Simulation summary

| Compound | Space group | System | Functional | Result | experiment |
|---|---|---|---|---|---|
| tin iodide SnI4 | I-42m | - | rev-vdW-DF2 | volume per atom 46 Å³ per atom | SnI4 (Pa-3): volume 46.07 Å³/atom (diffraction) |
| barium lithium antimonide BaLi4Sb2 | R-3m | - | DFT-LDA | electron effective mass m* 0.35 m₀ | - |
| CaTaNO2 | Imma | - | BLYP | hole conductivity effective mass (directional harmonic mean) 0.281 m₀ | - |
| sodium scandium sulfide NaScS2 | P63/mmc | - | GGA-PBEsol | compression modulus 56 GPa | - |
| C10H8Cl2F2N2Pt | P-1 | at 1.5 GPa | rVV10 | volume per atom 11 Å³ per atom | C10H8Cl2F2N2Pt (P-1) at ambient pressure: volume 11.95 Å³/atom (150 K, diffraction) |
| CoTi3Hf3SeS | P-6 | - | HSE06 hybrid DFT | volume per atom 16 Å³ per atom | - |
| Ti3NbSi2 | Cmcm | - | PET-OMAD-S (machine-learned potential) | E_f -0.7 eV atom⁻¹ | - |
| WPd | P4/nmm | - | GGA-PBEsol | volume per atom 15 Å³ per atom | - |